Task: estimate the WC+SOC result for Y6Ga2CN (space group P4/mmm).
Answer: mean density of states in a window of roughly ±0.2 eV centred on EF 0.318 states/eV per atom

Task: estimate the LDA result for FeNiPt₆ intermetallic (space group I4/mmm, no. 139).
Answer: mean density of states in a window of roughly ±0.2 eV centred on EF 1.051 states/eV per atom, DOS spin polarization near EF -10.57 % and maximum site-projected spin moment 3.154 Bohr magnetons

Q: What does LAK give for potassium bismuth selenide (KBiSe₂) (space group P4/mbm, no. 127) (at the lattice parameters of KAuSe₂)?
A: The mean density of states in a window of roughly ±0.2 eV centred on EF is 0.522 states/eV per atom.

Q: What does r2SCAN give for WNb₂Ge₂Si₄ (space group C2/m, no. 12)?
A: The mean density of states in a window of roughly ±0.2 eV centred on EF is 0.255 states/eV per atom.

Task: estimate the LDA result for NbCrPt₆ intermetallic (space group P4/mmm, no. 123).
Answer: mean density of states in a window of roughly ±0.2 eV centred on EF 0.812 states/eV per atom, DOS spin polarization near EF 62.95 % and maximum site-projected spin moment 3.078 Bohr magnetons

Q: What does r2SCAN give for Ta3NbC5 (space group Cm)?
A: The mean density of states in a window of roughly ±0.2 eV centred on EF is 0.350 states/eV per atom.

Q: What does HSE06 give for ZrPo (space group P6₃/mmc, no. 194) (ε = +1.5% along [11̄00], all other strain components zero)?
A: The mean density of states in a window of roughly ±0.2 eV centred on EF is 0.277 states/eV per atom, the E_strained − E_unstrained is 1.899 meV/atom and the tension-positive uniaxial stress is 1.661 GPa.

Q: What does r2SCAN give for Mn₅Pt₂PdNi₂ intermetallic (space group P4/mmm, no. 123)?
A: The mean density of states in a window of roughly ±0.2 eV centred on EF is 0.329 states/eV per atom, the DOS spin polarization near EF is -17.01 % and the maximum site-projected spin moment is 4.014 Bohr magnetons.

Q: What does PBEsol give for InGeP (space group P63mc) (-3% biaxial strain in the (11-20) plane)?
A: The mean density of states in a window of roughly ±0.2 eV centred on EF is 0.371 states/eV per atom and the average of the two in-plane principal stresses (tension taken as positive) is -1.435 GPa.

Q: What does PBEsol give for barium silver gold antimonide (Ba₂AgAu₄Sb₃) (space group P4̄m2, no. 115) (uniaxial strain ε = +0.75% along [110])?
A: The mean density of states in a window of roughly ±0.2 eV centred on EF is 0.275 states/eV per atom, the E_strained − E_unstrained is 0.091 meV/atom and the tension-positive uniaxial stress is 0.248 GPa.

Task: estimate the PBEsol result for ordered Sr₀.₂₅Ca₀.₇₅Cu (space group P3m1, no. 156) (uniaxial strain ε = +1% along [11̄00]).
Answer: mean density of states in a window of roughly ±0.2 eV centred on EF 0.542 states/eV per atom, E_strained − E_unstrained 0.503 meV/atom and tension-positive uniaxial stress 0.559 GPa

Q: What does r2SCAN give for hexagonal Pd₂Si (biaxial ε∥ = -2%, (112̄0) plane)?
A: The mean density of states in a window of roughly ±0.2 eV centred on EF is 0.194 states/eV per atom, the E_strained − E_unstrained is 5.486 meV/atom and the average of the two in-plane principal stresses (tension taken as positive) is -3.160 GPa.

Task: estimate the HSE06 result for Sc₂ZrPd intermetallic (space group P4/mmm, no. 123).
Answer: mean density of states in a window of roughly ±0.2 eV centred on EF 0.731 states/eV per atom and average Fermi velocity 4.143 10⁵ m/s

Q: What does r2SCAN+SOC give for L12 VPd₃ (uniaxial strain ε = +4.5% along [001]) (remark: doubtful: the cells may be in different spin or electronic states, so their differences needn't come from the stated change)?
A: The mean density of states in a window of roughly ±0.2 eV centred on EF is 0.871 states/eV per atom and the maximum site-projected spin moment is 1.648 Bohr magnetons.

Q: What does r2SCAN+SOC give for ZrGa intermetallic (space group Cmcm, no. 63)?
A: The mean density of states in a window of roughly ±0.2 eV centred on EF is 0.550 states/eV per atom and the average Fermi velocity is 4.450 10⁵ m/s.

Task: estimate the HSE06 result for D03 Fe₃Si.
Answer: mean density of states in a window of roughly ±0.2 eV centred on EF 0.654 states/eV per atom, DOS spin polarization near EF -65.53 % and maximum site-projected spin moment 2.937 Bohr magnetons
Experimentally, it has an ordered moment of 1.35 μB (DO3 ordered, for Fe, polarized neutron diffraction).

Task: estimate the WC result for ruthenium iron zinc carbide (RuFe₂ZnC) (space group P4/mmm, no. 123).
Answer: mean density of states in a window of roughly ±0.2 eV centred on EF 0.617 states/eV per atom, DOS spin polarization near EF -59.71 % and maximum site-projected spin moment 1.762 Bohr magnetons

Q: What does r2SCAN give for In2GaAs3 (space group I4/mmm)?
A: The mean density of states in a window of roughly ±0.2 eV centred on EF is 0.518 states/eV per atom.

Task: estimate the mTASK result for ruthenium boride (RuB) (space group P6̄m2, no. 187).
Answer: mean density of states in a window of roughly ±0.2 eV centred on EF 0.238 states/eV per atom and average Fermi velocity 7.661 10⁵ m/s

Q: What does MS1 give for Ta₅Nb₂ intermetallic (space group I4/mmm, no. 139)?
A: The mean density of states in a window of roughly ±0.2 eV centred on EF is 1.369 states/eV per atom.

Q: What does PBEsol give for Hf₃NbC₂Si₂ (space group P3m1, no. 156) (uniaxial strain ε = +4.5% along [11̄00])?
A: The mean density of states in a window of roughly ±0.2 eV centred on EF is 0.414 states/eV per atom, the E_strained − E_unstrained is 15.50 meV/atom and the tension-positive uniaxial stress is 8.307 GPa.

Task: estimate the optPBE-vdW result for Fe2Ni3Pd4 (space group C2/m).
Answer: mean density of states in a window of roughly ±0.2 eV centred on EF 1.007 states/eV per atom, DOS spin polarization near EF -69.22 % and maximum site-projected spin moment 2.984 Bohr magnetons

Q: What does HSE06 give for Ag2Si3 (space group P-3m1) (on the lattice of Pt2Si3)?
A: The mean density of states in a window of roughly ±0.2 eV centred on EF is 0.324 states/eV per atom.

Q: What does PBEsol give for In₂Zn₅ intermetallic (space group R3̄m, no. 166) (at the lattice parameters of In₂Si₅) (remark: doubtful)?
A: The mean density of states in a window of roughly ±0.2 eV centred on EF is 0.328 states/eV per atom.

Task: estimate the PBEsol result for SnCu₂SbBi₂ (space group Cm, no. 8) (at the lattice parameters of SnAu₂SbBi₂).
Answer: mean density of states in a window of roughly ±0.2 eV centred on EF 0.382 states/eV per atom

Q: What does OFR2 give for MoRuAl intermetallic (space group P6̄m2, no. 187)?
A: The mean density of states in a window of roughly ±0.2 eV centred on EF is 0.661 states/eV per atom and the average Fermi velocity is 4.820 10⁵ m/s.

Q: What does LDA give for scandium copper oxide (Sc₃CuO) (space group Cmcm, no. 63)?
A: The mean density of states in a window of roughly ±0.2 eV centred on EF is 0.886 states/eV per atom.

Q: What does PBEsol give for AuPdIn₂ intermetallic (space group P3m1, no. 156)?
A: The mean density of states in a window of roughly ±0.2 eV centred on EF is 0.399 states/eV per atom.

Q: What does SOGGA give for TaZnCd₂In₃ intermetallic (space group C2/m, no. 12) (at the lattice parameters of VZnCd₂In₃)?
A: The mean density of states in a window of roughly ±0.2 eV centred on EF is 0.246 states/eV per atom.

Q: What does PBEsol give for Nb₃Al₂Mo₄ intermetallic (space group P3̄m1, no. 164)?
A: The mean density of states in a window of roughly ±0.2 eV centred on EF is 0.657 states/eV per atom.

Q: What does LDA give for Ta2Se (space group P4/nmm) (-3% biaxial strain in the (001) plane, other dimensions held)?
A: The mean density of states in a window of roughly ±0.2 eV centred on EF is 0.727 states/eV per atom.

Task: estimate the revTPSS result for zirconium tungsten titanium carbide (Zr₂WTi₂C₅) (space group R3m, no. 160) (uniaxial strain ε = +1% along [0001]).
Answer: mean density of states in a window of roughly ±0.2 eV centred on EF 0.245 states/eV per atom